B5N3PAs in Imm2, +1.5% biaxial strain in the (100) plane; DFT-r2SCAN (remark: without LO-TO splitting); maximum zone-center phonon frequency (no LO-TO splitting): 1018 1/cm
CoB in Pnma, biaxial ε_∥ = -1.6%, (001) plane; DFT-PBEsol; lowest optical phonon frequency at Γ (imaginary shown as negative): 223.3 1/cm
Sr2ZrPbO6 in Pm; DFT-PBEsol; CBM effective mass: 0.64 m₀
CaClI in C2/m, +1.5% uniaxial strain along [001]; HSE06+D3; longest Ca bond length in the first coordination shell: 2.762 angstrom; ⟨ε_⊥⟩: -0.332 %
B2PSb in P-4m2, applied [110]–[001] shear of +1.12%; DFT-PBEsol (remark: without LO-TO splitting); maximum zone-center phonon frequency (no LO-TO splitting): 705 1/cm
MnAu2 in I4/mmm; DFT-PBEsol (remark: without LO-TO splitting); maximum zone-center phonon frequency (no LO-TO splitting): 190 1/cm
ordered Hg0.8Zn0.2S0.6Se0.4 in R3m, at the lattice parameters of Cd4ZnS3Se2; DFT-HSE06; calculated band gap: 0.34 eV
TaAs2 in P6222, under 10 GPa pressure; DFT-HSE06 (remark: without LO-TO splitting); maximum zone-center phonon frequency (no LO-TO splitting): 241 1/cm; vs measured: TaAs2 (C2/m): highest zone-centre phonon 286 cm⁻¹ (by Raman scattering, on a single crystal)